InGa$_{3}$B$_{2}$N$_{6}$ [P3m1] / PBEsol / calculated bandgap 0.8 eV
TaNb$_{2}$VO$_{10}$ [Pm], -1.2% [010] uniaxial strain / HSE06 / calculated bandgap 2.9 eV
Pb3HfTi2O9 [Pmm2] / HSE06 / calculated bandgap 3.4 eV
MoSeS [P-3m1], +1.6% biaxial strain in the (0001) plane, other dimensions held / GFN1-xTB (tight binding) (remark: doubtful: it relaxed to a cell whose proportions differ from the given one's by over 8%) / calculated bandgap 0.3 eV [measured: MoSeS (P3m1): optical gap = 1.68 eV (film, 1 layer, photoluminescence)]